How well do first-principles methods describe CoTeO4 (P21/c)?

Thermal expansion at 300 K. Experiment gives 6.729 10⁻⁶/K (along c, 298 K, synchrotron powder diffraction) and 11.36 10⁻⁶/K (along b, 298 K, synchrotron powder diffraction). Calculations give 5.8 10⁻⁶/K with a learned potential, quasi-harmonic to first order, on a structure that the potential relaxed and DFT didn't.

Band gap. Measurements give 2.42 eV (dirutile-type monoclinic, optical absorption spectroscopy). Calculations give 1.23 eV with r2SCAN+U+rVV10, 0.34 eV with r2SCAN+rVV10, 1.25 eV with r2SCAN+U, 0.35 eV with r²SCAN and 2.01 eV with HSE06.